DFT results

Lu2SiAt2 in R-3m, rhombohedral was studied in r2SCAN+rVV10 shifted to the HSE06 gap, where its long-wavelength index of refraction equals 3.41, its high-frequency dielectric constant equals 11.7, its real part of the complex refractive index at 589 nm equals 2.98, its long-wavelength refractive-index anisotropy equals 0.746, its birefringence value (Δn) at λ = 589 nm equals 0.388 and its direct absorption edge (α = 1 μm⁻¹) equals 1.05 eV.
LiAc3V2O9 in C2 was studied in r2SCAN+U shifted to the HSE06 gap, where its long-wavelength index of refraction equals 2.22, its high-frequency dielectric constant equals 4.92, its real part of the complex refractive index at 589 nm equals 2.31, its long-wavelength refractive-index anisotropy equals 0.063, its birefringence value (Δn) at λ = 589 nm equals 0.094 and its direct absorption edge (α = 1 μm⁻¹) equals 2.87 eV.
Within r2SCAN shifted to the HSE06 gap, SrTi(PO4)2 in C2/c, monoclinic is found to have a long-wavelength index of refraction of 1.78, a high-frequency dielectric constant of 3.18, a real part of the complex refractive index at 589 nm of 1.82, a long-wavelength refractive-index anisotropy of 0.066, a birefringence value (Δn) at λ = 589 nm of 0.079 and a constringence of 28.
Within r2SCAN+rVV10 shifted to the HSE06 gap, ordered Rb2Ge0.5Si0.5S3 in Cm, monoclinic is found to have a long-wavelength index of refraction of 1.92, a high-frequency dielectric constant of 3.68, a real part of the complex refractive index at 589 nm of 1.97, a long-wavelength refractive-index anisotropy of 0.102, a birefringence value (Δn) at λ = 589 nm of 0.118 and a constringence of 23.
Within r2SCAN+rVV10 shifted to the HSE06 gap, K4AsBr in I41/amd is found to have a long-wavelength index of refraction of 2.26, a high-frequency dielectric constant of 5.09, a real part of the complex refractive index at 589 nm of 2.53, a long-wavelength refractive-index anisotropy of 0.004, a birefringence value (Δn) at λ = 589 nm of 0.389 and a direct absorption edge (α = 1 μm⁻¹) of 0.87 eV.
K6EuI8 in Fm-3m, cubic was studied in r2SCAN+rVV10 shifted to the HSE06 gap, where its long-wavelength index of refraction equals 1.66, its high-frequency dielectric constant equals 2.76, its real part of the complex refractive index at 589 nm equals 1.69, its constringence equals 34, its direct absorption edge (α = 1 μm⁻¹) equals 3.82 eV and its calculated absorption onset relative to the band gap equals 0.21 eV.
Within r2SCAN+rVV10 shifted to the HSE06 gap, BaLaCuTeS2 in Cmcm, orthorhombic is found to have a long-wavelength index of refraction of 2.48, a high-frequency dielectric constant of 6.15, a real part of the complex refractive index at 589 nm of 2.71, a long-wavelength refractive-index anisotropy of 0.109, a birefringence value (Δn) at λ = 589 nm of 0.127 and a direct absorption edge (α = 1 μm⁻¹) of 2.34 eV.
Within r2SCAN+U shifted to the HSE06 gap, GdFeTeO6 in P-31c, trigonal is found to have a long-wavelength index of refraction of 1.96, a high-frequency dielectric constant of 3.86, a real part of the complex refractive index at 589 nm of 2.01, a long-wavelength refractive-index anisotropy of 0.070, a birefringence value (Δn) at λ = 589 nm of 0.079 and a constringence of 29.
Within r2SCAN+U+rVV10 shifted to the HSE06 gap, KCoRhCl6 in C2, monoclinic is found to have a long-wavelength index of refraction of 1.87, a high-frequency dielectric constant of 3.49, a real part of the complex refractive index at 589 nm of 1.93, a long-wavelength refractive-index anisotropy of 0.060, a birefringence value (Δn) at λ = 589 nm of 0.077 and a constringence of 20.
Within r2SCAN+rVV10 shifted to the HSE06 gap, PoS2 in C2/m, monoclinic is found to have a long-wavelength index of refraction of 3.46, a high-frequency dielectric constant of 11.9, a real part of the complex refractive index at 589 nm of 4.60, a long-wavelength refractive-index anisotropy of 1.029, a birefringence value (Δn) at λ = 589 nm of 1.821 and a direct absorption edge (α = 1 μm⁻¹) of 2.17 eV.
Within r2SCAN+rVV10 shifted to the HSE06 gap, C7H12ClNO3S in P-1, triclinic is found to have a long-wavelength index of refraction of 1.73, a high-frequency dielectric constant of 3.01, a real part of the complex refractive index at 589 nm of 1.78, a long-wavelength refractive-index anisotropy of 0.284, a birefringence value (Δn) at λ = 589 nm of 0.328 and a constringence of 22.
Pb(HF)2(AsF6)2 in P-1 was studied in r2SCAN+rVV10 shifted to the HSE06 gap, where its long-wavelength index of refraction equals 1.46, its high-frequency dielectric constant equals 2.13, its real part of the complex refractive index at 589 nm equals 1.47, its long-wavelength refractive-index anisotropy equals 0.028, its birefringence value (Δn) at λ = 589 nm equals 0.029 and its constringence equals 69.
Within r2SCAN shifted to the HSE06 gap, CaBi2F8 in C2/m, monoclinic is found to have a long-wavelength index of refraction of 1.74, a high-frequency dielectric constant of 3.03, a real part of the complex refractive index at 589 nm of 1.77, a long-wavelength refractive-index anisotropy of 0.044, a birefringence value (Δn) at λ = 589 nm of 0.044 and a constringence of 44.
Within r2SCAN+rVV10 shifted to the HSE06 gap, Hg3GeS2F6 in P-3m1, trigonal is found to have a long-wavelength index of refraction of 1.97, a high-frequency dielectric constant of 3.89, a real part of the complex refractive index at 589 nm of 2.03, a long-wavelength refractive-index anisotropy of 0.203, a birefringence value (Δn) at λ = 589 nm of 0.229 and a constringence of 22.
Within r2SCAN+U shifted to the HSE06 gap, Gd2NiO4 in I4/mmm is found to have a long-wavelength index of refraction of 2.16, a high-frequency dielectric constant of 4.67, a real part of the complex refractive index at 589 nm of 2.21, a long-wavelength refractive-index anisotropy of 0.091, a birefringence value (Δn) at λ = 589 nm of 0.093 and a constringence of 30.
Within r2SCAN+rVV10 shifted to the HSE06 gap, C12H12NaO12Y in C2221 is found to have a long-wavelength index of refraction of 1.68, a high-frequency dielectric constant of 2.82, a real part of the complex refractive index at 589 nm of 1.71, a long-wavelength refractive-index anisotropy of 0.205, a birefringence value (Δn) at λ = 589 nm of 0.243 and a constringence of 25.
Within r2SCAN+U shifted to the HSE06 gap, V(BF4)F in C2/c, monoclinic is found to have a long-wavelength index of refraction of 1.39, a high-frequency dielectric constant of 1.93, a real part of the complex refractive index at 589 nm of 1.40, a long-wavelength refractive-index anisotropy of 0.040, a birefringence value (Δn) at λ = 589 nm of 0.043 and a constringence of 91.
Within r2SCAN+rVV10 shifted to the HSE06 gap, RbSrPS4 in P21/m is found to have a long-wavelength index of refraction of 2.03, a high-frequency dielectric constant of 4.13, a real part of the complex refractive index at 589 nm of 2.09, a long-wavelength refractive-index anisotropy of 0.046, a birefringence value (Δn) at λ = 589 nm of 0.054 and a constringence of 24.
Within r2SCAN+rVV10 shifted to the HSE06 gap, RbLi2YCl6 in R-3, rhombohedral is found to have a long-wavelength index of refraction of 1.61, a high-frequency dielectric constant of 2.59, a real part of the complex refractive index at 589 nm of 1.63, a long-wavelength refractive-index anisotropy of 0.011, a birefringence value (Δn) at λ = 589 nm of 0.012 and a constringence of 45.
Within r2SCAN+U shifted to the HSE06 gap, Cs3NiF7 in P4/mbm, tetragonal is found to have a long-wavelength index of refraction of 1.63, a high-frequency dielectric constant of 2.64, a real part of the complex refractive index at 589 nm of 1.66, a long-wavelength refractive-index anisotropy of 0.003, a birefringence value (Δn) at λ = 589 nm of 0.004 and a constringence of 25.
In experiments on ZnIn2S4 (R3m), the refractive index is 2.5 (single crystal, at 480 nm, interference fringes at 10 micrometre wavelength). In experiments on ZnIn2S4 (layered), the electronic permittivity is 6 (in the basal plane, 300 K, infrared). hexagonal ZnIn2S4 in P-3m1, trigonal was studied in r2SCAN+rVV10 shifted to the HSE06 gap, where its long-wavelength index of refraction equals 2.50, its high-frequency dielectric constant equals 6.25, its real part of the complex refractive index at 589 nm equals 2.61, its long-wavelength refractive-index anisotropy equals 0.152, its birefringence value (Δn) at λ = 589 nm equals 0.074 and its direct absorption edge (α = 1 μm⁻¹) equals 1.23 eV.
Within r2SCAN+rVV10 shifted to the HSE06 gap, C12H17NO4 in P-1, triclinic is found to have a long-wavelength index of refraction of 1.77, a high-frequency dielectric constant of 3.13, a real part of the complex refractive index at 589 nm of 1.85, a long-wavelength refractive-index anisotropy of 0.427, a birefringence value (Δn) at λ = 589 nm of 0.573 and a constringence of 10.
Within r2SCAN shifted to the HSE06 gap, AlNpF6 in Fm-3m, cubic is found to have a long-wavelength index of refraction of 1.40, a high-frequency dielectric constant of 1.97, a real part of the complex refractive index at 589 nm of 1.41, a constringence of 62, a direct absorption edge (α = 1 μm⁻¹) of 5.52 eV and a calculated absorption onset relative to the band gap of 1.82 eV.
Within r2SCAN+U shifted to the HSE06 gap, RaMn(CO3)F2 in P63/m, hexagonal is found to have a long-wavelength index of refraction of 1.67, a high-frequency dielectric constant of 2.78, a real part of the complex refractive index at 589 nm of 1.68, a long-wavelength refractive-index anisotropy of 0.094, a birefringence value (Δn) at λ = 589 nm of 0.099 and a constringence of 66.
Cs3Zn2CoF9 in R-3m, rhombohedral was studied in r2SCAN+U shifted to the HSE06 gap, where its long-wavelength index of refraction equals 1.56, its high-frequency dielectric constant equals 2.42, its real part of the complex refractive index at 589 nm equals 1.57, its long-wavelength refractive-index anisotropy equals 0.006, its birefringence value (Δn) at λ = 589 nm equals 0.006 and its constringence equals 76.
Within r2SCAN shifted to the HSE06 gap, ErScO2Te in P21/m, monoclinic is found to have a long-wavelength index of refraction of 2.45, a high-frequency dielectric constant of 5.98, a real part of the complex refractive index at 589 nm of 2.59, a long-wavelength refractive-index anisotropy of 0.156, a birefringence value (Δn) at λ = 589 nm of 0.207 and a direct absorption edge (α = 1 μm⁻¹) of 3.19 eV.
Within r2SCAN shifted to the HSE06 gap, YCu3(OH)6Cl3 in P-3m1, trigonal is found to have a long-wavelength index of refraction of 1.78, a high-frequency dielectric constant of 3.17, a real part of the complex refractive index at 589 nm of 1.81, a long-wavelength refractive-index anisotropy of 0.023, a birefringence value (Δn) at λ = 589 nm of 0.037 and a constringence of 32.
AcAuAsH in P3m1, trigonal was studied in r2SCAN shifted to the HSE06 gap, where its long-wavelength index of refraction equals 3.99, its high-frequency dielectric constant equals 15.9, its real part of the complex refractive index at 589 nm equals 3.80, its long-wavelength refractive-index anisotropy equals 0.187, its birefringence value (Δn) at λ = 589 nm equals 0.096 and its direct absorption edge (α = 1 μm⁻¹) equals 1.02 eV.
Within r2SCAN shifted to the HSE06 gap, Ba2NdNbO6 in Fm-3m (remark: 4f levels left out) is found to have a long-wavelength index of refraction of 2.05, a high-frequency dielectric constant of 4.22, a real part of the complex refractive index at 589 nm of 2.10, a constringence of 30, a direct absorption edge (α = 1 μm⁻¹) of 4.63 eV and a calculated absorption onset relative to the band gap of 0.18 eV.
Within r2SCAN+rVV10 shifted to the HSE06 gap, TlGdSiS4 in P21, monoclinic is found to have a long-wavelength index of refraction of 2.39, a high-frequency dielectric constant of 5.71, a real part of the complex refractive index at 589 nm of 2.50, a long-wavelength refractive-index anisotropy of 0.039, a birefringence value (Δn) at λ = 589 nm of 0.042 and a constringence of 16.
C7H5ON in P-1, triclinic was studied in r2SCAN+rVV10 shifted to the HSE06 gap, where its long-wavelength index of refraction equals 1.79, its high-frequency dielectric constant equals 3.22, its real part of the complex refractive index at 589 nm equals 1.85, its long-wavelength refractive-index anisotropy equals 0.580, its birefringence value (Δn) at λ = 589 nm equals 0.656 and its constringence equals 17.
Within r2SCAN shifted to the HSE06 gap, K5Pb2F13 in C2/m is found to have a long-wavelength index of refraction of 1.47, a high-frequency dielectric constant of 2.16, a real part of the complex refractive index at 589 nm of 1.48, a long-wavelength refractive-index anisotropy of 0.008, a birefringence value (Δn) at λ = 589 nm of 0.008 and a constringence of 47.